In3GaS3Se3 (space group R3, #146) | r²SCAN | shear modulus (Hill average): 21.86 GPa | Young's modulus (Hill average): 59.77 GPa | elastic constant C11: 116.8 GPa | elastic constant C12: 71.34 GPa | elastic constant C13: 47.10 GPa | elastic constant C33: 112.9 GPa
FeGa2Te4 (space group P-42m) | WC (remark: not the ground state) | magnetic moment: 0.6 μB/atom
Au2Br3Cl (space group Pm), at 4 GPa | HSE06+D3(BJ) | volume: 22 Å³/atom
Sn4SSe3 (space group R-3m) | vdW-DF-C09 | volume: 27 Å³/atom
Sn2Si3C3 (space group Pm, #6), +1% biaxial strain in the (100) plane | PBEsol | calculated band gap: 0.0 eV
K2ZrWO6 (space group Fm-3m, #225) | HSE06 (remark: doubtful) | electron effective mass: 0.47 m_e
CaYS2 (space group R-3m) | HSE06 | calculated band gap: 0.0 eV
LaBN2 (space group R-3m), -0.75% biaxial strain in the (10-10) plane | PBEsol | energy relative to the unstrained cell: 1.145 meV/atom | mean in-plane stress, positive in tension: -1.450 GPa
Ca2AgSi (space group Fm-3m, #225) | PBEsol | bulk modulus: 50 GPa
Sn3STe2 (space group C2/m, #12), on the lattice of Ge3STe2 | r²SCAN | calculated band gap: 0.0 eV
BaAu2P4 (space group I4/mmm, #139) | r²SCAN | resistivity at 300 K: 130 μΩ cm
Sr2CuInO3S (space group P4/nmm, #129) | DSH | calculated band gap: 3.0 eV [lab value: band gap = 2.29 eV (powder, diffuse reflectance)]
chalcostibite copper antimony disulfide, -2.4% biaxial strain in the (001) plane | PET-OMat-S+D3(BJ) (machine-learned potential) | lowest optical phonon at the zone centre (negative if imaginary): 26.39 cm⁻¹
Ca8CdPd3 (space group P422, #89) | HSE06 | calculated band gap: 0.0 eV
TiSnS4 (space group P3m1, #156) | LDA | electron effective mass: 0.83 m_e
HfCoCuSi2 (space group I-4m2, #119), on the lattice of HfRhCuSi2 | MACE-MPA-0 (machine-learned potential) | lowest optical phonon at the zone centre (negative if imaginary): 82.36 cm⁻¹
LaAlF6 (space group R-3, #148) | r²SCAN (remark: doubtful: the cell's symmetry or starting geometry may have kept it from a lower structure) | lowest optical phonon at the zone centre (negative if imaginary): -25.81 cm⁻¹
MgY2Ag (space group Fm-3m, #225) | OFR2 | volume: 25 Å³/atom
Pd3InSn2 (space group Cmmm) | PET-OMat-S (machine-learned potential) | volume: 21 Å³/atom
TiCuZnGe (space group Pmmm, #47) | PBEsol | density of states within about 0.2 eV of the Fermi level: 0.357 states/eV per atom | mean Fermi velocity: 5.394 10⁵ m/s | shear modulus (Hill average): 74.32 GPa | Young's modulus (Hill average): 188.4 GPa | Poisson's ratio (Hill average): 0.268 | longitudinal speed of sound in a polycrystal: 5.593 km/s
Cu2SnS3 (space group Imm2), -1% biaxial strain in the (001) plane | HSE06 (remark: doubtful) | calculated smallest direct gap: 0.620 eV
Ba2CaSbBr2Cl (space group P4/mmm, #123) | HISS (remark: without LO-TO splitting) | highest zone-center phonon: 160 cm-1
Ca4Bi6O13 (space group Amm2, #38), at 10 GPa | DD-r²SCANH | calculated band gap: 3.4 eV [lab value: Ca4Bi6O13 (Amm2) at ambient pressure: band gap = 2.82 eV (powder, diffuse reflectance)]
CaPb2WO6 (space group C2/m, #12) | QSGW | calculated band gap: 3.8 eV